Computed values

According to AM05, NaO2Cl (space group C2/c) has a directionally averaged hole effective mass (harmonic mean) of 4.139 m0.
At the SCAN+rVV10 level, Ti3Pd2Ni2P4 (space group Pm) (remark: doubtful: it includes the strain energy of another functional's geometry) shows an E_form of -0.99 eV/atom.
According to r2SCAN, Al4C2SSe (space group I-4) has a mean atomic volume of 15.8 A^3/atom.
At the MACE-MPA-0 (machine-learned potential) level, Mg2MnCdSeTe3 (space group Pm) (remark: not the ground state) shows a polycrystalline shear modulus in the Voigt-Reuss-Hill approximation of 12.71 GPa, a polycrystalline Young's modulus (Hill) of 34.25 GPa, a Hill-averaged Poisson ratio of 0.347, a polycrystalline longitudinal elastic wave velocity vl of 3.568 km s⁻¹, a transverse acoustic velocity vT in polycrystalline form of 1.726 km s⁻¹ and a ΘD (elastic) of 180.1 K.
According to r2SCAN, Ca2Co2Cu (space group Immm) (remark: doubtful: the cell isn't fully relaxed) has a density of states within about 0.2 eV of the Fermi energy of 0.827 states/eV per atom, a degree of spin polarisation around EF of -47.66 % and a maximum atom-resolved spin moment of 1.825 μB.
At the HSE06 level, BiTl2FeO6 (space group R3) (remark: not the ground state; doubtful: two programs disagree under PBEsol) shows a calculated electronic band gap of 1.65 eV.
At the r2SCAN level, VSi2 (space group I4/mmm) shows a density of states within about 0.2 eV of the Fermi energy of 0.378 states/eV per atom, an average band velocity magnitude at EF of 5.417 10⁵ m/s, a polycrystalline shear modulus in the Voigt-Reuss-Hill approximation of 138.5 GPa, a polycrystalline Young's modulus (Hill) of 332.6 GPa, an energy per atom referenced to the P6422 structure of 74.18 meV atom⁻¹ and a Hill-averaged Poisson ratio of 0.201. As measured, VSi2 (P6222) has a shear modulus of 147.9 GPa (single crystal, Hill average of measured single-crystal elastic constants), a Young's modulus of 331 GPa and a Poisson's ratio of 0.167.
At the HSE03 level, neptunium tribromide (space group P63/m) (biaxial ε∥ = +0.8%, (0001) plane) shows a net magnetic moment μ of 1.00 μB/atom.
At the PBEsol level, CoNiInSb (space group Pmma) shows an E_form of -0.10 eV/atom.
According to PBEsol, B13P2 (space group R-3m) has an E_form of 0.09 eV/atom. In the lab, B13P2 (R-3m) shows a formation enthalpy of -167 kJ/mol (298 K).
According to MACE-MPA-0 (machine-learned potential), Ag2AlGaS4 (space group I-42m) has a mean atomic volume of 21.9 A^3/atom.
According to MACE-MPA-0 (machine-learned potential), Sn3SSeTe (space group Cm) has a lowest optical phonon frequency at Γ (imaginary shown as negative) of 31.81 1/cm.
At the r2SCAN+rVV10 level, BaPbZn2O2S2 (space group P3m1) (remark: doubtful) shows a directionally averaged hole effective mass (harmonic mean) of 1.281 m0.
At the HSE06 level, Hf2AuNiCu2In2 (space group P-4m2) shows a density of states within about 0.2 eV of the Fermi energy of 0.182 states/eV per atom.
At the r2SCAN level, AgInSeTe (space group R3m) (biaxial ε∥ = +1.2%, (0001) plane) shows an a-axis lattice constant of 4.537 angstrom, a lattice constant c of 21.34 angstrom, a density of 5.622 g cm⁻³, an average nearest-neighbor distance of 2.729 angstrom, a distance from tellurium to the closest atom in its first coordination shell of 2.702 angstrom and a distance from Te to its farthest first-shell neighbor of 2.746 angstrom.
At the r2SCAN level, Zr4Co4AlSn (space group C2/m) shows a density of states within about 0.2 eV of the Fermi energy of 0.950 states/eV per atom.